Simulation summary

DFT (LDA) gives a sheet of ordered NbPtSe0.5S1.5Te2 (remark: doubtful) a workfunction of 4.72 eV.
DFT (r2SCAN) predicts that Br substituting for P in wurtzite GaP (space group P63mc) (1 in 18) has a substitutional energy of 2.62 eV.
DFT (r2SCAN) predicts that the (101) surface of MgSc4Zr (space group P4/mmm) (12.4 Å film) has a workfunction of 3.29 eV.
BEEF-vdW predicts that Cu2STe (space group I-42d) has an E_f of -0.12 eV/atom.
DFT-PBEsol predicts that Si substituting for Al in Pt3Al (space group Pm-3m) (1 in 8) has a DOS near EF (about ±0.4 eV) of 0.550 states/eV per atom.
DFT (r2SCAN) predicts that Sr2CN2F2 (space group No. 164) has an electron effective mass of 0.61 m0.
DFT (LDA) gives HgSbP (space group No. 156) a DOS near EF (about ±0.4 eV) of 0.314 states/eV per atom.
DFT-PBEsol predicts that Ca3Ga2Ge4 (space group No. 12) (remark: without LO-TO splitting) has a highest optical phonon frequency at Γ of 233 cm^-1.
r2SCAN+rVV10 gives MgZrNi2 (space group No. 38) an E_f of -0.22 eV/atom.
DFT-PBEsol gives a substitutional Ga impurity at the Al site (Ga_Al) (site 1 of 3) in Pt2NiAl3 (space group No. 160) (1 in 12) a DOS near EF (about ±0.4 eV) of 0.508 states/eV per atom.
DFT-PBEsol predicts that a substitutional As impurity at the O site (As_O) in CsK4CuO2Se (space group No. 123) (1 in 8) has a substitutional energy of 4.09 eV.
OFR2 gives NbC (space group No. 187) a cell volume per atom of 11.5 A^3/atom. In experiments on NbC (Fm-3m), the volume is 11.16 Å³/atom (diffraction).